DFT results

Q: What does r2SCAN give for YThC4 (#123)?
A: The cell volume per atom is 14.8 Å^3/atom.

Q: What does PBEsol give for LuCd2In (P4/mmm)?
A: The cell volume per atom is 22.1 Å^3/atom.

Task: estimate the r2SCAN result for Zr4BN3 (#221).
Answer: cell volume per atom 12.6 Å^3/atom

Q: What does r2SCAN give for Ta2HSe4 (R3m)?
A: The cell volume per atom is 20.3 Å^3/atom.

Task: estimate the HSE06 result for Na2CdZnP2 (#11).
Answer: cell volume per atom 19.4 Å^3/atom

Task: estimate the r2SCAN+U result for Ca2NiO4 (Pbam).
Answer: cell volume per atom 11.6 Å^3/atom

Task: estimate the r2SCAN result for CaMg2 (P63/mmc).
Answer: cell volume per atom 28.3 Å^3/atom
Experimentally, it has a volume of 28.74 Å³/atom (293 K, diffraction).

Task: estimate the r2SCAN+rVV10 result for SrSn2 (#63).
Answer: cell volume per atom 32.4 Å^3/atom

Task: estimate the PBEsol result for NaLi2Cl3 (#36).
Answer: cell volume per atom 22.5 Å^3/atom

Q: What does r2SCAN+rVV10 give for Ga2OSe2 (#164)?
A: The cell volume per atom is 22.2 Å^3/atom.

Task: estimate the r2SCAN result for Nb3Rh4Pd2B6 (P1).
Answer: cell volume per atom 11.4 Å^3/atom

Q: What does r2SCAN+rVV10 give for Li2AuI3 (#113)?
A: The cell volume per atom is 32.7 Å^3/atom.